Computed values

Compound; Space group; Case; Theory; Remark; V/N [Å³/atom]; experimental value
TaPd; P4/nmm; +3% (001) biaxial strain; optB88-vdW; -; 17; -
CaNi3B; P4mm; -; SevenNet-l3i5 (machine-learned potential); -; 13; -
Ba2PtZn; Amm2; -; PET-OMAD-S (machine-learned potential); -; 31; -
BeCdZn2S4; R3m; +3% (0001) biaxial strain; GGA-PBEsol; -; 20; -
La3YSc4Sb4; I4mm; -; HISS; -; 28; -
Zn2SiGeSb4; I-4; -; HSE; -; 28; -
ZnAgCu; P3m1; -; r²SCAN+D3(BJ); -; 14; -
Ti3RhNi2; P4/mmm; -; HSE12s; -; 14; -
InGa2B2As5; R3m; at 1.5 GPa; PET-OMat-S (machine-learned potential); -; 20; -
Be2CdZn2Te5; I-4m2; -; r²SCAN; -; 27; -
Ga2CS; I-42d; -3.6% biaxial strain in the (100) plane; r²SCAN; doubtful: two programs disagree under PBEsol; 15; -
BaSrCdF6; Imm2; -; r²SCAN; -; 16; -
WC-type TaC; P-6m2; -; HSE; -; 11; TaC (Fm-3m): volume 11.04 Å³/atom (diffraction)
ordered SnSi1.5Ge0.5C2; R3m; under an applied pressure of 1.5 GPa; HSEsol; -; 14; -
B4PAs2Sb; Pmm2; -; PBEsol+D3(BJ); -; 14; -
AgCuZnSiTeSe3; P1; -; GGA-PBEsol; -; 23; -
HfMo2N2; Immm; -; HSE; -; 12; -
HgSnS; P3m1; -; GGA-PBEsol; -; 25; -
LiCaCl3; R3c; -; GGA-PBEsol; -; 23; -
AsTaO4; Cmc2_1; -; vdW-DF; -; 14; -
LaMgPd2Zn; I-4m2; -; r²SCAN+SOC; -; 20; -
CuPN2; I-42d; +1.6% uniaxial strain along [001]; TM; -; 10; -
CuCl3; C2/m; -; rVV10; -; 22; -
CdInPS; R3m; -; r²SCAN0; -; 25; -